DFT results

The (100) surface of PbSe₂ (space group I4/mcm) (6.4 Å film) was studied in HISS+SOC, where its electron affinity (EA) equals 5.04 eV. The (110) surface of Pb2Sn2SSe3 (space group P4mm) (9.0 Å film) was studied in sX-LDA, where its electron affinity (EA) equals 3.80 eV. The (100) surface of K₃VO₄ (space group I4̄2m) (11.1 Å film) was studied in r²SCAN+rVV10, where its electron affinity (EA) equals 1.04 eV. Within HSEsol, the (101̄0) surface of NaIrS₂ (space group P3̄m1) (15.7 Å film) is found to have an electron affinity (EA) of 3.97 eV. Within r2SCAN, the (001) surface of ordered Ga₀.₅Al₀.₅P (space group P2/m) (19.4 Å film) is found to have an electron affinity (EA) of 3.98 eV. Within PBEsol, the (100) surface of RbCaCl3 (space group I4/mcm) (3.7 Å film) is found to have an electron affinity (EA) of 2.12 eV. Within HSE06, the C_{B} defect in a sheet of BSe (1 in 32) is found to have an electron affinity (EA) of 3.02 eV. Within v2-sregTM, the (001) surface of scheelite-type BaMoO₄ (9.5 Å film) is found to have an electron affinity (EA) of 2.79 eV. The (001) surface of CsHg2GaTe4 (space group I222) (18.9 Å film) was studied in rMS-RPBEl, where its electron affinity (EA) equals 3.63 eV. Within r²SCAN+rVV10, the (100) surface of Ga2BN2P (space group Imm2) (6.4 Å film) is found to have an electron affinity (EA) of 3.56 eV. The (101) surface of Cd2GeSe4 (space group I-42m) (5.2 Å film) was studied in PBEsol, where its electron affinity (EA) equals 3.84 eV. Within vdW-DF3-opt1, the (110) surface of La₂STe₂ (space group Cmc2₁) (8.7 Å film) is found to have an electron affinity (EA) of 3.95 eV. The (001) surface of Sc6AlN7 (space group C2/m) (13.8 Å film) was studied in mBEEF, where its electron affinity (EA) equals 2.98 eV. Within HSE06, the (010) surface of Hg₃SSe₂ (space group Cc) (6.4 Å film) is found to have an electron affinity (EA) of 4.39 eV. The (010) surface of Ag2SiTe3 (space group Cc) (19.9 Å film) was studied in r²SCAN+D3(BJ)-ATM, where its electron affinity (EA) equals 4.38 eV. Within r2SCAN, the (110) surface of FrAt (space group Pm3̄m) (9.9 Å film) is found to have an electron affinity (EA) of 1.86 eV. The (100) surface of MgZn2WN4 (space group I-42m) (9.4 Å film) was studied in HSE06, where its electron affinity (EA) equals 5.12 eV. The (100) surface of Na4InBr5 (space group I4/m) (19.2 Å film) was studied in PBEsol, where its electron affinity (EA) equals 1.93 eV. The (101̄0) surface of InGa₃Al₂N₆ (space group P31m) (4.8 Å film) was studied in N12-SX, where its electron affinity (EA) equals 3.50 eV. The (11-20) surface of ZnMoN2 (space group P63mc) (7.2 Å film) was studied in optB88-vdW, where its electron affinity (EA) equals 4.26 eV. The (101̄0) surface of Al₂GaB₃N₆ (space group P31m) (8.6 Å film) was studied in LDA, where its electron affinity (EA) equals 2.61 eV. Experimentally, InSe (layered, R3m) has an electron affinity of 4.45 eV (few layers). Within rev-vdW-DF2, a freestanding sheet of beta-InSe (2 layers) is found to have an electron affinity (EA) of 4.91 eV. Within HSE06, the (110) surface of Ga₂GeSe (space group I4̄2d) (10.1 Å film) is found to have an electron affinity (EA) of 3.90 eV. A freestanding sheet of BiAsSe₃ (space group R3m) (3 layers) was studied in r2SCAN, where its electron affinity (EA) equals 5.00 eV.